First-principles data

At the r2SCAN+D3 level, CeRu₂Si₂ (#139) shows a unit-cell parameter a of 4.183 Å and a unit-cell parameter c of 9.642 Å. Experimentally, it has a = 4.19, c = 9.78 Å.